DFT results

Co$_3$Ni$_4$Cu$_3$ (space group P3m1), -2% (0001) biaxial strain
functional: r2SCAN
a-axis lattice constant: 2.426 Å
unit cell dimension c: 20.66 Å
density ρ: 9.500 g/cm3
mean nearest-neighbour (NN) spacing: 2.424 Å
min. Ni–1NN distance: 2.426 Å
longest center-to-vertex distance in the Ni coordination polyhedron: 2.535 Å

NbMoN$_2$ (space group P$\bar{6}$), [11$\bar{2}$0] axis strained uniaxially by -0.5%
functional: PBEsol
a-axis lattice constant: 5.132 Å
unit cell dimension c: 5.744 Å
density ρ: 8.279 g/cm3
mean nearest-neighbour (NN) spacing: 2.039 Å
min. Nb–1NN distance: 2.010 Å
longest center-to-vertex distance in the Nb coordination polyhedron: 2.150 Å

ZrCl$_4$ (space group P2/c), -1.2% (010) biaxial strain
functional: PBE+D3(BJ)
a-axis lattice constant: 6.249 Å
unit-cell edge length b: 7.476 Å
unit cell dimension c: 6.134 Å
density ρ: 2.850 g/cm3
mean nearest-neighbour (NN) spacing: 2.392 Å
min. Zr–1NN distance: 2.324 Å
experiment: ZrCl4 (P2/c): a = 6.361, b = 7.407, c = 6.256 Å (X-ray diffraction, on the paper's own axes); unstrained ZrCl4 (monoclinic, P2/c): density = 2.8 g/cm³

Y$_2$ScInN$_4$ (space group I$\bar{4}$m2)
functional: PBE
a-axis lattice constant: 4.792 Å
unit cell dimension c: 9.467 Å
density ρ: 6.012 g/cm3
mean nearest-neighbour (NN) spacing: 2.331 Å
min. N–1NN distance: 2.270 Å
longest center-to-vertex distance in the N coordination polyhedron: 2.463 Å

Lu$_2$Ni$_{12}$P$_7$ (space group P$\bar{6}$), +4.5% (0001) biaxial strain
functional: PBEsol
a-axis lattice constant: 9.316 Å
unit cell dimension c: 3.431 Å
density ρ: 8.186 g/cm3
mean nearest-neighbour (NN) spacing: 2.316 Å
min. Lu–1NN distance: 2.823 Å
longest center-to-vertex distance in the Lu coordination polyhedron: 3.330 Å

NiPS$_3$ (space group C2/m), [100] axis strained uniaxially by +3%
functional: PBE+D3(BJ)
remark: not the ground state
a-axis lattice constant: 5.935 Å
unit-cell edge length b: 9.895 Å
unit cell dimension c: 6.447 Å
density ρ: 3.435 g/cm3
mean nearest-neighbour (NN) spacing: 2.123 Å
min. S–1NN distance: 2.049 Å
experiment: NiPS3 (C2/m): a = 5.808, b = 10.095, c = 6.63 Å (powder X-ray diffraction, on the paper's own axes)

YScGa$_2$N$_4$ (space group Cm)
functional: PBE
a-axis lattice constant: 10.52 Å
unit-cell edge length b: 3.144 Å
unit cell dimension c: 5.751 Å
density ρ: 5.774 g/cm3
mean nearest-neighbour (NN) spacing: 2.116 Å
lattice angle β of the conventional cell: 95.27 deg

ordered Sn$_{0.25}$Si$_{0.75}$O$_2$ (space group C2/m), +1% (010) biaxial strain
functional: PBEsol
a-axis lattice constant: 8.662 Å
unit-cell edge length b: 5.649 Å
unit cell dimension c: 4.402 Å
density ρ: 5.104 g/cm3
mean nearest-neighbour (NN) spacing: 1.807 Å
min. O–1NN distance: 1.764 Å

HInO$_2$ (space group Pmn2$_1$), -1.2% (001) biaxial strain
functional: PBE
a-axis lattice constant: 3.297 Å
unit-cell edge length b: 4.587 Å
unit cell dimension c: 5.426 Å
density ρ: 5.983 g/cm3
mean nearest-neighbour (NN) spacing: 1.439 Å
min. H–1NN distance: 1.048 Å
experiment: HInO2 (Pmn21): a = 3.27, b = 4.56, c = 5.26 Å (diffraction, on the paper's own axes); unstrained HInO2 (Pmn21): density = 6.25 g/cm³ (X-ray density)

Y$_2$Se$_2$Te (space group I$\bar{4}$m2)
functional: PBEsol
a-axis lattice constant: 4.327 Å
unit cell dimension c: 17.57 Å
density ρ: 4.677 g/cm3
mean nearest-neighbour (NN) spacing: 2.784 Å

Bi$_2$Te$_3$ (space group R$\bar{3}$m)
functional: PBE+D3(BJ)
a-axis lattice constant: 4.383 Å
unit cell dimension c: 30.14 Å
density ρ: 7.956 g/cm3
mean nearest-neighbour (NN) spacing: 3.102 Å
min. Te–1NN distance: 3.069 Å
longest center-to-vertex distance in the Te coordination polyhedron: 3.237 Å
experiment: a = 4.383, c = 30.487 Å (tellurobismuthite, hexagonal axes), density = 7.73 g/cm³ (298 K)

Ga$_2$SbCl (space group P$\bar{6}$m2), pressure: 1 GPa
functional: rev-vdW-DF2
a-axis lattice constant: 3.589 Å
unit cell dimension c: 19.12 Å
density ρ: 4.621 g/cm3
mean nearest-neighbour (NN) spacing: 2.610 Å
min. Cl–1NN distance: 2.636 Å
longest center-to-vertex distance in the Cl coordination polyhedron: 2.636 Å

AlSc$_2$N$_3$ (space group Immm), [001] axis strained uniaxially by +1%
functional: PBE
a-axis lattice constant: 3.084 Å
unit-cell edge length b: 4.450 Å
unit cell dimension c: 9.329 Å
density ρ: 4.123 g/cm3
mean nearest-neighbour (NN) spacing: 2.150 Å
min. Sc–1NN distance: 2.184 Å

Se (space group P3$_1$21)
functional: PBE+D3(BJ)
a-axis lattice constant: 4.060 Å
unit cell dimension c: 5.136 Å
density ρ: 5.366 g/cm3
mean nearest-neighbour (NN) spacing: 2.444 Å
closest interatomic contact involving selenium: 2.444 Å
experiment: a = 4.364, c = 4.959 Å (trigonal (A8)), density = 4.792 g/cm³ (hexagonal-rhombohedral, 293 K)

Ni$_3$Cu$_3$Sn$_2$ (space group Pm), [100] axis strained uniaxially by -1%
functional: r2SCAN
a-axis lattice constant: 4.554 Å
unit-cell edge length b: 4.296 Å
unit cell dimension c: 5.374 Å
density ρ: 9.544 g/cm3
mean nearest-neighbour (NN) spacing: 2.556 Å
min. Cu–1NN distance: 2.522 Å

InGaPSb (space group Cm)
functional: PBEsol
a-axis lattice constant: 14.01 Å
unit-cell edge length b: 4.231 Å
unit cell dimension c: 12.01 Å
density ρ: 5.233 g/cm3
mean nearest-neighbour (NN) spacing: 2.482 Å
lattice angle β of the conventional cell: 115.6 deg

alpha-cristobalite SiO$_2$ (space group P4$_3$2$_1$2), pressure: 10 GPa
functional: PBEsol
a-axis lattice constant: 4.587 Å
unit cell dimension c: 6.115 Å
density ρ: 3.102 g/cm3
mean nearest-neighbour (NN) spacing: 1.624 Å
min. Si–1NN distance: 1.624 Å
longest center-to-vertex distance in the Si coordination polyhedron: 1.630 Å
experiment: SiO2 (low cristobalite, P41212) at ambient pressure: density = 2.3 g/cm³ (296 K); SiO2 (α-cristobalite, P41212) at ambient pressure: a = 4.969, c = 6.926 Å (303 K)

Zr$_5$C$_2$N$_3$ (space group R$\bar{3}$m), +1.5% (0001) biaxial strain
functional: r2SCAN
a-axis lattice constant: 3.331 Å
unit cell dimension c: 39.82 Å
density ρ: 6.797 g/cm3
mean nearest-neighbour (NN) spacing: 2.322 Å
min. C–1NN distance: 2.323 Å
longest center-to-vertex distance in the C coordination polyhedron: 2.332 Å

SmMn$_6$Ge$_6$ (space group P6/mmm)
functional: PBE
a-axis lattice constant: 5.212 Å
unit cell dimension c: 8.160 Å

ZrWC2 (space group P-6m2)
functional: PBEsol
a-axis lattice constant: 3.034 Å
unit cell dimension c: 5.781 Å
density ρ: 10.77 g/cm3
mean nearest-neighbour (NN) spacing: 2.231 Å
min. Zr–1NN distance: 2.359 Å
longest center-to-vertex distance in the Zr coordination polyhedron: 2.359 Å

Hf$_3$W$_3$Zr$_2$C$_4$ (space group P3m1), +3.6% (0001) biaxial strain
functional: PBEsol
a-axis lattice constant: 3.256 Å
unit cell dimension c: 19.91 Å
density ρ: 11.97 g/cm3
mean nearest-neighbour (NN) spacing: 2.368 Å
min. Hf–1NN distance: 2.226 Å
longest center-to-vertex distance in the Hf coordination polyhedron: 2.260 Å

Cu2Ti3TeP6O24 (space group R3), -3% biaxial strain in the (0001) plane
functional: r2SCAN
a-axis lattice constant: 8.403 Å
unit cell dimension c: 21.78 Å
density ρ: 3.620 g/cm3
mean nearest-neighbour (NN) spacing: 1.617 Å
min. Cu–1NN distance: 2.255 Å
longest center-to-vertex distance in the Cu coordination polyhedron: 2.479 Å

ordered Ta$_{0.5}$Nb$_{0.5}$P (space group Imm2)
functional: r2SCAN
a-axis lattice constant: 3.323 Å
unit-cell edge length b: 3.336 Å
unit cell dimension c: 11.43 Å
density ρ: 8.800 g/cm3
mean nearest-neighbour (NN) spacing: 2.531 Å
min. P–1NN distance: 2.529 Å

Pt, pressure: 5 GPa
functional: r2SCAN
a-axis lattice constant: 3.921 Å
density ρ: 21.50 g/cm3
mean nearest-neighbour (NN) spacing: 2.772 Å
min. Pt–1NN distance: 2.772 Å
longest center-to-vertex distance in the Pt coordination polyhedron: 2.772 Å
volume strain ε$_V$: -1.732 %
experiment: Pt (cubic, Fm-3m) at ambient pressure: a = 3.923 Å (300 K); Pt (fcc, Fm-3m) at ambient pressure: density = 21.47 g/cm³

Ga$_2$AlPAs$_2$ (space group Imm2), +0.5% (001) biaxial strain
functional: PBE
a-axis lattice constant: 4.025 Å
unit-cell edge length b: 12.07 Å
unit cell dimension c: 5.633 Å
density ρ: 4.213 g/cm3
mean nearest-neighbour (NN) spacing: 2.428 Å
min. P–1NN distance: 2.399 Å

VWO$_5$ (space group Pmn2$_1$), ferromagnetic configuration
functional: PBE
a-axis lattice constant: 3.813 Å
unit-cell edge length b: 3.975 Å
unit cell dimension c: 12.20 Å
density ρ: 5.654 g/cm3
mean nearest-neighbour (NN) spacing: 1.792 Å

LiBiHfTiO$_6$ (space group F$\bar{4}$3m), pressure: 9 GPa
functional: r2SCAN
a-axis lattice constant: 7.804 Å
density ρ: 7.522 g/cm3
mean nearest-neighbour (NN) spacing: 2.083 Å
min. Hf–1NN distance: 2.001 Å
longest center-to-vertex distance in the Hf coordination polyhedron: 2.001 Å
volume strain ε$_V$: -4.212 %

10H-SiC (space group P3m1), pressure: 5 GPa
functional: r2SCAN
a-axis lattice constant: 3.056 Å
unit cell dimension c: 25.00 Å
density ρ: 3.293 g/cm3
mean nearest-neighbour (NN) spacing: 1.871 Å
min. Si–1NN distance: 1.870 Å
longest center-to-vertex distance in the Si coordination polyhedron: 1.880 Å
experiment: SiC (10H, P3m1) at ambient pressure: a = 3.08, c = 25.18 Å; SiC (phase not stated) at ambient pressure: density = 3.22 g/cm³ (true density)

ordered PtGe$_{0.375}$Si$_{0.625}$ (space group Pm), +1% (001) biaxial strain
functional: PBE
a-axis lattice constant: 5.770 Å
unit-cell edge length b: 3.699 Å
unit cell dimension c: 12.04 Å
density ρ: 12.40 g/cm3
mean nearest-neighbour (NN) spacing: 2.453 Å
min. Si–1NN distance: 2.413 Å

SnCdTe$_2$ (space group R$\bar{3}$m)
functional: PBEsol
a-axis lattice constant: 4.365 Å
unit cell dimension c: 21.03 Å
density ρ: 6.981 g/cm3
mean nearest-neighbour (NN) spacing: 3.046 Å
min. Sn–1NN distance: 3.120 Å
longest center-to-vertex distance in the Sn coordination polyhedron: 3.120 Å

cubic perovskite SrRuO$_3$
functional: PBE
remark: not the ground state
a-axis lattice constant: 3.968 Å
density ρ: 6.292 g/cm3
mean nearest-neighbour (NN) spacing: 2.148 Å
experiment: SrRuO3 (orthorhombic, Pnma): density = 6.484 g/cm³

MoTe$_2$, two-dimensional crystal
functional: PBEsol
a-axis lattice constant: 3.491 Å
mean nearest-neighbour (NN) spacing: 2.706 Å
thickness between the outermost atoms: 3.611 Å